Computed values

Calculations on Cu₆S₅Se (space group C222, #21) with PET-OMat-S (machine-learned potential) yield a frequency of the lowest Γ-point optical mode (negative values denote imaginary frequencies) of 72.64 cm⁻¹.

Calculations on TiMoNiAl₅ (space group Pmm2, #25) with DFT (LDA) yield an E_f of -0.36 eV per atom.

With DFT-r2SCAN, we obtain for MoTlOF₂ (space group P4/mmm, #123) (ordered variant in Pmmm) a DOS near E_F (about ±0.4 eV) of 0.517 states/eV per atom.

With DFT-r2SCAN, we obtain for NiAg₂CuO₄ (space group P2/m, #10) ((001) in-plane biaxial strain of -0.5%) a lattice parameter a of 5.035 Å, a b-axis lattice constant of 2.947 Å, a lattice constant c of 6.422 Å, a D_calc of 7.313 g cm⁻³, a mean NN distance of 1.963 Å and a shortest Ag nearest-neighbour distance of 2.070 Å.

With r2SCAN+SOC, we obtain for La₈As₂Te₄SeS (space group C2/m, #12) a calculated bandgap energy of 0.00 eV.

Calculations on LaBr3 (space group P63/mmc) with LAK yield a calculated bandgap energy of 3.02 eV. When LaBr3 (P63/m) is measured, the band gap is 5.9 eV.

With DFT-PBEsol, we obtain for Ni₂CoCuIn₂ (space group P3m1, #156) ((0001) in-plane biaxial strain of +1.5%) a DOS near E_F (about ±0.2 eV) of 0.658 states/eV per atom, a spin polarization near the Fermi level of -10.48 %, a largest local magnetic moment (spin contribution) of 0.724 μB, a strain energy E_s of 5.120 meV atom⁻¹ and an average of the two in-plane principal stresses (tension taken as positive) of 4.592 GPa.

Calculations on Sc₂CS (space group R3̄m, #166) with DFT-PBEsol yield a DOS near E_F (about ±0.2 eV) of 0.078 states/eV per atom.